{"formula": "MoSeTe", "sg": "P63mc", "case": "sheet, 2 layers", "xc": "HSE06@PBE", "remark": "doubtful", "E_vac − E_CBM [eV]": 4.41}
{"formula": "BiCsF6", "case": "(11-20)-oriented film, t ≈ 8 Å, outermost F atoms replaced with Cl", "xc": "HSE06@PBE", "E_vac − E_CBM [eV]": 5.73}
{"formula": "CuLaOSe (100)", "sg": "P4/nmm", "case": "8.0 Å thick", "xc": "DFT-PBEsol", "E_vac − E_CBM [eV]": 2.26}
{"formula": "alpha-F2Pb (010)", "sg": "Pnma", "case": "3.9 Å thick", "xc": "RPBE", "E_vac − E_CBM [eV]": 2.10}
{"formula": "BiSbTe3", "sg": "R3m", "case": "two-dimensional structure, 1L", "xc": "DFT (LDA)", "E_vac − E_CBM [eV]": 4.51}
{"formula": "AlPO4", "sg": "P21", "case": "(001) surface, 9.0 Å film", "xc": "DFT-r2SCAN", "E_vac − E_CBM [eV]": 3.88}
{"formula": "corundum-type In2O3", "sg": "R-3c", "case": "(0001) surface, 12.1 Å film", "xc": "revPBE+D3(BJ)", "E_vac − E_CBM [eV]": 4.87, "measured": "In2O3 (Ia-3): electron affinity 4.5 eV"}
{"formula": "chalcopyrite As2BeSi (110)", "case": "11.3 Å thick", "xc": "HSE06@PBE", "E_vac − E_CBM [eV]": 4.45}
{"formula": "Cl3Y", "sg": "C2/m", "case": "two-dimensional structure, layer count 2", "xc": "optB86b-vdW", "E_vac − E_CBM [eV]": 3.59}
{"formula": "C6LiNa5 (010)", "sg": "Imm2", "case": "6.1 Å thick", "xc": "DFT-r2SCAN", "E_vac − E_CBM [eV]": 0.94}
{"formula": "Li2HCl", "sg": "R-3m", "case": "(11-20) surface, 5.0 Å film", "xc": "DFT-PBE", "E_vac − E_CBM [eV]": 1.77}
{"formula": "Li3PS4 (100)", "sg": "I-42m", "case": "5.5 Å thick", "xc": "DFT-PBEsol", "E_vac − E_CBM [eV]": 3.02}
{"formula": "ordered SnS0.5Se1.5", "sg": "P21/m", "case": "two-dimensional structure, 1L", "xc": "RPBE+D3", "E_vac − E_CBM [eV]": 4.84}
{"formula": "In3Al2P4Sb", "sg": "Cm", "case": "(010) surface, 8.2 Å film", "xc": "DFT-PBEsol", "E_vac − E_CBM [eV]": 4.07}
{"formula": "Al3AsPSb (010)", "sg": "Imm2", "case": "8.2 Å thick", "xc": "DFT-PBEsol", "E_vac − E_CBM [eV]": 4.30}
{"formula": "gamma-O7Si2Y2 (010)", "case": "10.8 Å thick", "xc": "DFT-r2SCAN", "E_vac − E_CBM [eV]": 1.92}
{"formula": "In2AlP3", "sg": "Imm2", "case": "(010) surface, 12.2 Å film", "xc": "HSE06@PBE", "E_vac − E_CBM [eV]": 3.78}
{"formula": "GaS", "sg": "R-3m", "case": "sheet, 1 layer", "xc": "r2SCAN+rVV10", "E_vac − E_CBM [eV]": 3.63}
{"formula": "ZrO2", "sg": "Pca21", "case": "(100) surface, 10.5 Å film", "xc": "DFT-r2SCAN", "E_vac − E_CBM [eV]": 3.62, "measured": "ZrO2 (phase not stated): electron affinity 2.4 eV"}
{"formula": "ordered Hf0.5Ti0.5O2 (100)", "sg": "Pmma", "case": "3.9 Å thick", "xc": "DFT-PBE", "E_vac − E_CBM [eV]": 4.12}
{"formula": "gamma-GaSe", "sg": "R3m", "case": "sheet, 3 layers", "xc": "HSE06@PBE", "remark": "doubtful", "E_vac − E_CBM [eV]": 3.76, "measured": "GaSe (phase not stated): electron affinity 3.35 eV"}
{"formula": "MgHgO2", "sg": "P3m1", "case": "(11-20) surface, 8.4 Å film", "xc": "DFT-PBEsol", "E_vac − E_CBM [eV]": 5.10}
{"formula": "wurtzite AsGa (11-20)", "case": "10.0 Å thick", "xc": "HSE06@PBE", "E_vac − E_CBM [eV]": 3.65, "measured": "AsGa (cubic, F-43m): electron affinity 4.07 eV"}
{"formula": "Cl2ILi3 (110)", "sg": "I4/mmm", "case": "8.2 Å thick", "xc": "DFT-PBEsol", "E_vac − E_CBM [eV]": 1.55}
{"formula": "Cd2Hg2SeTe3", "sg": "R3m", "case": "(11-20) surface, 9.3 Å film", "xc": "DFT-PBE", "E_vac − E_CBM [eV]": 4.32}
{"formula": "As3GaIn2 (100)", "sg": "I-4m2", "case": "8.4 Å thick", "xc": "DFT-PBEsol", "E_vac − E_CBM [eV]": 4.05}
{"formula": "STeW", "sg": "R3m", "case": "two-dimensional structure, 1L", "xc": "PBE+D3(BJ)", "remark": "doubtful", "E_vac − E_CBM [eV]": 3.01}
{"formula": "hexagonal SZn (11-20)", "case": "7.7 Å thick", "xc": "DFT-PBEsol", "E_vac − E_CBM [eV]": 3.24, "measured": "SZn (zincblende, F-43m): electron affinity 3.9 eV"}
{"formula": "BaH2 (010)", "sg": "Pnma", "case": "6.2 Å thick", "xc": "PBE0", "E_vac − E_CBM [eV]": 0.55}
{"formula": "O5Ta2 (010)", "sg": "Cmmm", "case": "13.1 Å thick", "xc": "revPBE", "E_vac − E_CBM [eV]": 4.35, "measured": "O5Ta2 (phase not stated): electron affinity 3.2 eV"}
{"formula": "wurtzite InSb (11-20)", "sg": "P63mc", "case": "9.2 Å thick", "xc": "DFT-r2SCAN", "E_vac − E_CBM [eV]": 3.70, "measured": "InSb (F-43m): electron affinity 4.59 eV (300 K)"}
{"formula": "rocksalt BrNa (001)", "sg": "Fm-3m", "case": "9.1 Å thick", "xc": "DFT-PBE", "E_vac − E_CBM [eV]": 2.20, "measured": "BrNa (Fm-3m): electron affinity 0.4 eV (experimental parameter quoted from the review by Poole et al.)"}